DFT results

[PBE] rhombohedral BiFeO3: calculated max. energy gap near EF = 1.075 eV, calculated energy gap between occupied and unoccupied states = 1.075 eV
[PBE] rhombohedral Ta2BP (R-3m) (remark: doubtful: it includes the strain energy of another functional's geometry): E_form = -0.6 eV atom⁻¹
[PBE+D3(BJ)] trigonal ordered W0.5Mo0.5Se2 (P-3m1), neutral Se antisite on the Mo site (Se(Mo)), 36-atom host supercell (remark: doubtful): cell spin magnetic moment = 0.105 μ_B, maximum local spin moment = 0.029 μ_B
[LDA] monoclinic InSb3Te6 (Pm), 2D slab, 2-layer stack (remark: doubtful: the gap is so narrow that the bands may be crossed or inverted): calculated band gap Eg = 0.0 eV
[PBE] Na4B2O5 (C2/c): unit-cell parameter a = 10.70 Å, lattice constant b = 8.069 Å, lattice constant c = 6.410 Å, ρ = 2.474 g/cm3, mean nearest-neighbor separation = 1.737 Å, lattice parameter β (conventional cell) = 110.0 ° [experiment: a = 10.618, b = 8.015, c = 6.287 Å (on the paper's own axes)]
[r²SCAN] tetragonal Mg2HgSeTe2 (I-4m2), neutral Hg antisite on the Mg site (Hg(Mg)), +2.4% biaxial strain in the (001) plane of the ordered structure, 30-atom supercell, referenced to the pure elements (remark: doubtful: it includes the strain energy of another functional's geometry): E_f = 2.1 eV
[MACE-MPA-0 (machine-learned potential)] rhombohedral AuAg (R-3m), neutral O in an interstitial position (O(i)), 32-atom simulation cell, Ag-rich chemical potentials: E_f = 0.8 eV
[r2SCAN+rVV10] Hf2S3Se (P3m1), P substituting for S (site 1 of 3), 1 in 12 (remark: doubtful): cell spin magnetic moment = 0.221 μ_B, maximum local spin moment = 0.041 μ_B